Simulation summary

Q: What does r²SCAN give for orthorhombic Ti-Pd compound Ti2Pd (No. 69)?
A: The volume is 15.9 Å³/atom.
Measurements on Ti2Pd (I4/mmm) find a volume of 16.00 Å³/atom (diffraction).

Q: What does r²SCAN give for rhombohedral Sn2AsTe (No. 160)?
A: The volume is 28.9 Å³/atom.

Q: What does PET-OMat-S (machine-learned potential) give for tetragonal Sr2CuGe2O7 (No. 113)?
A: The volume is 15.5 Å³/atom.

Q: What does r²SCAN+SOC give for orthorhombic Ru-Ga-Al compound Ru3GaAl2 (No. 65)?
A: The volume is 13.3 Å³/atom.

Q: What does GGA-PBEsol give for tetragonal iron zinc indium germanide Fe12ZnInGe2 (No. 139)?
A: The volume is 12.0 Å³/atom.

Task: estimate the PET-OMat-S (machine-learned potential) result for hexagonal Zr4InSiC2 (No. 187).
Answer: volume 17.4 Å³/atom

Task: estimate the GGA-PBEsol result for monoclinic Cr2In4SeS7 (No. 8).
Answer: volume 21.5 Å³/atom

Q: What does r²SCAN give for tetragonal palladium sulfide Pd4S (No. 114)?
A: The volume is 14.9 Å³/atom.

Q: What does r²SCAN give for CoNi5PdSb (I212121)?
A: The volume is 12.3 Å³/atom.

Q: What does r²SCAN give for NiRhF6 (P312)?
A: The volume is 11.3 Å³/atom.

Q: What does r²SCAN give for tetragonal strontium calcium bismuth oxide Sr4CaBi2O2 (No. 123)?
A: The volume is 28.2 Å³/atom.

Q: What does LDA give for tetragonal potassium scandium telluride KScTe4 (No. 125)?
A: The volume is 30.3 Å³/atom.

Task: estimate the r²SCAN result for orthorhombic Cu-Ni-In-Sn compound Cu4Ni2InSn (No. 74).
Answer: volume 13.4 Å³/atom

Q: What does GGA-PBEsol give for trigonal lithium silver lutetium telluride LiAg3Lu4Te8 (No. 164)?
A: The volume is 26.5 Å³/atom.

Q: What does r²SCAN give for orthorhombic Hf-Au compound HfAu4 (No. 69)?
A: The volume is 18.2 Å³/atom.

Task: estimate the r²SCAN result for tetragonal barium gold silver germanide BaAuAgGe2 (No. 119).
Answer: volume 22.8 Å³/atom

Task: estimate the r²SCAN+D4 result for trigonal AlSiO3 (No. 162).
Answer: volume 10.7 Å³/atom

Task: estimate the GGA-PBEsol result for NbVGe2Sb2 (P4mm).
Answer: volume 17.8 Å³/atom

Q: What does MACE-MPA-0 (machine-learned potential) give for hexagonal Ni-In-Sn compound Ni6InSn (No. 187)?
A: The volume is 13.0 Å³/atom.

Task: estimate the r²SCAN+D3(BJ) result for rhombohedral Sb6TeO12 (No. 148).
Answer: volume 16.0 Å³/atom

Q: What does r²SCAN give for monoclinic ordered ZrTe0.5Se1.5 (No. 8)?
A: The volume is 23.3 Å³/atom.

Q: What does r²SCAN give for cubic manganese iron silicide Mn3Fe8Si5 (No. 221)?
A: The volume is 10.6 Å³/atom.

Q: What does GFN1-xTB (tight binding) give for orthorhombic molybdenum selenide MoSe3 (No. 63)?
A: The volume is 23.4 Å³/atom.

Task: estimate the r²SCAN result for tetragonal barium silver gold oxide Ba2AgAuO4 (No. 123).
Answer: volume 18.4 Å³/atom